Calculated properties

mTASK run on Zn2SSe in #31 finished: calculated minimum direct energy gap = 3.396 eV
HSE06 run on BeZnSnSiP4 in I-4 finished: calculated minimum direct energy gap = 2.021 eV
PBEsol run on CdZnBe2Te4 in #7 finished: calculated minimum direct energy gap = 1.908 eV
HSE06 run on AlFe4VGe2 in #166, in the VFe4AlSi2 lattice finished: calculated minimum direct energy gap = 1.499 eV
HSE03 run on zircon-type LuVO4 in I41/amd finished: calculated minimum direct energy gap = 4.195 eV [expt.: optical gap 3.76 eV (at an unstated temperature, by optical absorption, on a single crystal)]
HSE06 run on orthorhombic Ga2Se3 finished: calculated minimum direct energy gap = 1.725 eV [expt.: Ga2Se3 (α, sphalerite, F-43m): smallest direct gap 2.1 eV]
LDA run on PbCs2O3 in #36 finished: calculated minimum direct energy gap = 1.558 eV
evGW@r2SCAN run on GaBP2 in #160, +3% (0001) biaxial strain, out-of-plane dimension fixed finished: calculated minimum direct energy gap = 1.970 eV
HSE06 run on In3Al2As4Sb in R3m finished: calculated minimum direct energy gap = 0.163 eV
BEEF-vdW run on Ca3SiO5 in P-43m, on the lattice of Ca3GeO5 finished: calculated minimum direct energy gap = 3.314 eV
PBEsol run on Ca4MgTe5 in Immm, +2% biaxial strain in the (001) plane, other dimensions held finished: calculated minimum direct energy gap = 1.766 eV
r2SCAN0 run on brownmillerite Al2Ca2O5 finished: calculated minimum direct energy gap = 6.528 eV
DD-r2SCANH run on MgZn2O3 in Immm finished: calculated minimum direct energy gap = 5.163 eV [expt.: MgZn2O3 (alloy, P63mc): band gap 3.99 eV (film, optical transmission)]
revM06 run on SnK4GeSe2Te2 in #6 finished: calculated minimum direct energy gap = 3.010 eV
CAM-B3LYP run on Hg2SSe in #156 finished: calculated minimum direct energy gap = 2.476 eV
r2SCAN0 run on Ti3N4 in #166 finished: calculated minimum direct energy gap = 1.479 eV